PET-OMat-S (machine-learned potential) run on monoclinic V₃Co₄NiSi₄ [Pm], (001)-plane biaxial strain: -2.4% finished: atomic volume = 11.6 Å3/atom
r²SCAN run on rutile PtO₂ [P4₂/mnm] finished: atomic volume = 11.0 Å3/atom
LDA run on orthorhombic Mo₄ZrN₅ [Immm] finished: atomic volume = 10.2 Å3/atom
Stillinger-Weber (force field) run on monoclinic CdHgZn₂Te₄ [Cm], +3% [010] uniaxial strain finished: atomic volume = 31.3 Å3/atom
PET-OMAD-S (machine-learned potential) run on orthorhombic ordered Cd₀.₅Zn₀.₅S [Pmn2₁] finished: atomic volume = 21.8 Å3/atom
MACE-MPA-0 (machine-learned potential) run on monoclinic RuCo₄Cu [C2/m], -2.4% [100] uniaxial strain finished: atomic volume = 11.6 Å3/atom
PBE+U run on monoclinic Li₃CrFe₄O₈ [C2/m] finished: atomic volume = 9.8 Å3/atom
WC run on cubic perovskite CsCaF3 [Pm-3m] finished: atomic volume = 18.1 Å3/atom
GGA-PBEsol run on trigonal Pt₄CoAl₃ [P3m1] finished: atomic volume = 14.2 Å3/atom
GGA-PBE run on B1 HfN finished: atomic volume = 11.7 Å3/atom; vs experimental value: volume 11.53 Å³/atom (diffraction)
r²SCAN run on cubic Sc₃GaGe [Pm3̄m] finished: atomic volume = 25.0 Å3/atom
PET-MAD-S 1.6 (machine-learned potential) run on orthorhombic V₃GeTe₅Se [Fmm2] finished: atomic volume = 21.0 Å3/atom
GFN1-xTB (tight binding) run on hcp Ag, (0001)-plane biaxial strain: +3% finished: atomic volume = 19.4 Å3/atom; vs experimental value: unstrained Ag (P63/mmc): volume 17.81 Å³/atom (diffraction)
PET-OMat-S (machine-learned potential) run on Y2InGaSe6 [P-6m2], at 4 GPa finished: atomic volume = 26.4 Å3/atom
PBE+U run on orthorhombic CaMnO₃ [Pnma] finished: atomic volume = 10.8 Å3/atom
GGA-PBEsol run on Sn3SSe2 [P-3m1] finished: atomic volume = 25.4 Å3/atom
PBE+U run on orthorhombic perovskite CsEuBr3 [Pnma] finished: atomic volume = 42.1 Å3/atom; vs experimental value: volume 40.32 Å³/atom (299 K, diffraction)
SevenNet-0 (machine-learned potential) run on trigonal InGa₂N₃ [P3m1] finished: atomic volume = 13.1 Å3/atom
GGA-PBE run on monoclinic Pd₂PtCo₃O₆ [C2/m], at 2.5 GPa finished: atomic volume = 10.4 Å3/atom
PET-OMat-S (machine-learned potential) run on hexagonal PrCu₃C₂ [P6/mmm] finished: atomic volume = 12.2 Å3/atom
GGA-PBE run on tetragonal ordered Zr₀.₅Ti₀.₅S₂ [P4̄m2] finished: atomic volume = 19.7 Å3/atom
GGA-PBEsol run on β-CuCl finished: atomic volume = 18.6 Å3/atom; vs experimental value: volume 21.25 Å³/atom (diffraction)
LDA run on MgAg2La [Fm-3m] finished: atomic volume = 22.0 Å3/atom
PBE+D3(BJ) run on rock-salt NaH finished: atomic volume = 13.3 Å3/atom; vs experimental value: volume 14.53 Å³/atom (diffraction)